First-principles data

crystal	space group	system	functional	result	experimental value
BaPbNb2N2O4	I4mm	-	DD-RSH-CAM	calculated band gap 2.75 eV	-
CsKCd2SPo2	Cm	+1.2% biaxial strain in the (001) plane	r²SCANh	calculated band gap 1.88 eV	-
ordered In0.5Ga0.5N	P-4m2	-1% biaxial strain in the (100) plane	GFN1-xTB (tight binding)	energy difference ΔE with respect to the unstrained lattice 1.497 meV per atom; ⟨σ_∥⟩ (tension positive) -1.641 GPa	-
rock salt BaSe	Fm-3m	-	r²SCAN	maximum zone-centre vibrational frequency of the computational cell 106.7 1/cm	-
barium zirconium oxide (Ba4Zr3O10)	I4/mmm	-	rigid-ion Morse (force field)	volume 15.7 Å³/atom	-
AuSiAs	R3m	-	r²SCAN	frequency of the lowest Γ-point optical mode (negative values denote imaginary frequencies) 85.12 1/cm; average ε_∞ 11.25; long-wavelength refractive index n_∞ averaged over polarisation directions 3.354	-
ST12 Ge	-	+3.38% shear strain between [110] and [001]	PBEsol	energy difference ΔE with respect to the unstrained lattice 3.591 meV per atom; shearing stress 1.665 GPa	-
lutetium lithium oxide (LuLiO2)	P63/mmc	-	HSE06	calculated minimum direct band gap 4.507 eV	-
MgAg2SnSSe3	Cm	-	optB88-vdW	volume 26.9 Å³/atom	-
potassium bismuth selenide (KBiSe2)	R3m	at 4.5 GPa	LDA	volume 26.2 Å³/atom	KBiSe2 (R-3m) at ambient pressure: volume 30.22 Å³/atom (298 K, diffraction)
zinc sulfide (ZnS)	R3m	+1.5% biaxial strain in the (0001) plane	PET-OMAD-S (machine-learned potential)	volume 19.6 Å³/atom	unstrained ZnS (P63mc): volume 19.81 Å³/atom (diffraction)
Si5C	Imm2	at 6 GPa	PBEsol	cell length a 3.463 Å; length of lattice vector b 10.67 Å; cell parameter along the c axis 5.013 Å; calculated density 2.733 g/cm^3; average nearest-neighbor distance ⟨d_NN⟩ 2.027 Å; smallest first-neighbour distance of silicon 1.878 Å	-
beryllium zinc selenide (BeZnSe2)	P-4m2	-	r²SCAN	average ε_∞ 5.966; long-wavelength refractive index n_∞ averaged over polarisation directions 2.443; n_e − n_o 0.024	-
VSn	R-3m	on the lattice of SiSn	PBEsol	magnetic moment 0.61 Bohr magnetons per atom	-
potassium copper iridium hydride (K2CuIrH6)	P-3m1	-	HSE06	cell length a 5.733 Å; cell parameter along the c axis 4.993 Å; calculated density 3.973 g/cm^3; average nearest-neighbor distance ⟨d_NN⟩ 1.955 Å; smallest first-neighbour distance of iridium 1.681 Å; longest Ir bond length in the first coordination shell 1.681 Å	-
CdSiAsN	I212121	-	PET-OMat-S (machine-learned potential)	ΔH_f -0.19 eV per atom	-